DFT results

| Crystal | Space group | Case | Functional | Remark | Result | lab value |
|---|---|---|---|---|---|---|
| cubic BaZrPt4 | F-43m, cubic | - | DFT-PBEsol | doubtful | density of states within about 0.2 eV of the Fermi level 0.422 states/eV per atom | - |
| low quartz (SiO2) | - | biaxial ε∥ = -2.4%, (0001) plane | DFT-PBEsol | - | volume 12.3 Å³ per atom | unstrained SiO2 (P3221): volume = 12.56 Å³/atom (diffraction) |
| cubic BaSrZr2O6 | Fm-3m, cubic | biaxial ε∥ = -0.8%, (001) plane | DFT (LDA) | doubtful | hole mass (harmonic mean over directions) 1.188 m_e | - |
| alpha-Ti3AlC2 | - | - | DFT (LDA) | - | density of states within about 0.4 eV of the Fermi level 0.339 states/eV per atom | - |
| zinc-blende SiGe | - | uniaxial strain ∥ [111]: +1% | Tersoff (force field) | - | lowest optical phonon at the zone centre (negative if imaginary) 438.4 cm⁻¹ | - |
| Ruddlesden-Popper Sr2TiO4 | - | pressurized to 15 GPa | PET-OMAD-S (machine-learned potential) | - | lowest optical phonon at the zone centre (negative if imaginary) 140.7 cm⁻¹ | - |
| rutile TiO2 | - | biaxial ε∥ = +2.4%, (001) plane | HSE03 | - | calculated smallest direct gap 3.066 eV | unstrained TiO2 (rutile, P42/mnm): smallest direct gap = 3.2 eV |
| B5P3As2 | R3m | - | DFT-r2SCAN | - | calculated band gap 1.18 eV | - |
| cubic InN | - | - | optB86b-vdW | - | volume 15.8 Å³ per atom | InN (P63mc): volume = 15.39 Å³/atom (diffraction) |
| perovskite MgGeO3 | Pnma, orthorhombic | uniaxial strain ∥ [001]: +1.5% | HSE06@PBE | - | calculated band gap 4.57 eV | unstrained MgGeO3 (Pbca): optical gap = 5.68 eV (polycrystal, 295 K, diffuse reflectance) |
| tetragonal CuMgS2 | P-4m2, tetragonal | - | PET-OMat-S (machine-learned potential) | - | shear modulus (Hill average) 11.17 GPa; Young's modulus (Hill average) 31.70 GPa; elastic constant C11 94.23 GPa; elastic constant C12 43.47 GPa; elastic constant C13 61.77 GPa; elastic constant C33 68.46 GPa | - |
| vacancy-ordered double perovskite Cs2WCl6 | - | - | PET-MAD-S 1.6 (machine-learned potential) | - | volume 29.8 Å³ per atom | volume = 29.87 Å³/atom (293 K, diffraction) |
| tetragonal AlPS4 | P-42c, tetragonal | biaxial ε∥ = +3%, (001) plane | rev-vdW-DF2 | - | calculated band gap 2.34 eV | - |
| tetragonal HfZrSi2O8 | I-4m2, tetragonal | biaxial ε∥ = -0.8%, (001) plane | DFT-PBE | doubtful | mean electron mass 2.02 electron masses | - |
| hcp Cu | P63/mmc | at 3 GPa | GFN1-xTB (tight binding) | without LO-TO splitting | top optical phonon 167 cm⁻¹ | - |
| β-Li3PO4 | Pmn21 | +1.5% biaxial strain in the (100) plane, other dimensions held | DFT-PBE | - | static permittivity 6.0 | - |
| TiS2 | P-3m1 | +0.75% uniaxial strain along [11-20] | PBE+D3(BJ) | - | mean Fermi velocity 3.291 10⁵ m/s; energy relative to the unstrained cell 0.335 meV/atom; uniaxial stress, positive in tension 1.022 GPa | - |
| monoclinic TaNbC | P2/m, monoclinic | biaxial ε∥ = +0.5%, (001) plane | DFT-PBE | - | density of states within about 0.2 eV of the Fermi level 0.309 states/eV per atom | - |
| trigonal Al2NP | P3m1, trigonal | - | PBE+SOC | - | volume 15.4 Å³ per atom | - |
| tetragonal NaIn2 | I4/mmm, tetragonal | - | DFT-PBEsol | - | lowest optical phonon at the zone centre (negative if imaginary) 61.18 cm⁻¹ | - |
| trigonal In2SeS | P-3m1, trigonal | biaxial ε∥ = -1.5%, (0001) plane | PET-OMAD-S+D3(BJ) (machine-learned potential) | - | volume 25.5 Å³ per atom | - |
| YSc3Ga3N7 | I4mm | - | DFT-PBE | - | energy of formation -1.00 eV per atom | - |
| tetragonal Cu2Mn2AsBi | P4mm, tetragonal | - | DFT-r2SCAN | - | density of states within about 0.2 eV of the Fermi level 0.400 states/eV per atom; spin polarisation near the Fermi level -27.47 %; largest spin moment on one atom 4.091 μB | - |
| beta-SnS | Cmcm, orthorhombic | - | rev-vdW-DF2 | - | mean electron mass 0.21 electron masses | SnS (Pnma): electron mass = 0.45 m_e (density-of-states, approximate) |
| hexagonal Ni2In | - | - | DFT-PBE | - | volume 14.2 Å³ per atom | volume = 13.56 Å³/atom (diffraction) |
| rhombohedral B2NP | R3m, rhombohedral | - | SCAN | doubtful: it includes the strain energy of another functional's geometry | energy of formation -0.37 eV per atom | - |
| rhombohedral MoSTe | R3m, rhombohedral | uniaxial strain ∥ [1-100]: +1% | r2SCAN+D3(BJ) | - | calculated band gap 0.56 eV | - |
| NiCl2 | - | sheet, +1.2% biaxial strain in its plane | DFT-PBEsol | - | net moment 0.67 μB per atom | - |
| ThTiB4 | Cmmm | on the lattice of ThVB4 | LAK | - | calculated band gap 0.00 eV | - |
| orthorhombic Li2Ni2SnO6 | Cmce, orthorhombic | - | PBE+U | - | largest spin moment on one atom 1.180 μB | - |
| tetragonal Zr2HfO6 | I4/mmm, tetragonal | pressurized to 6 GPa | DFT-HSE06 | - | calculated band gap 5.12 eV | - |
| orthorhombic NiAg | Cmmm, orthorhombic | - | DFT-r2SCAN | doubtful | density of states within about 0.2 eV of the Fermi level 0.878 states/eV per atom; spin polarisation near the Fermi level -60.79 % | - |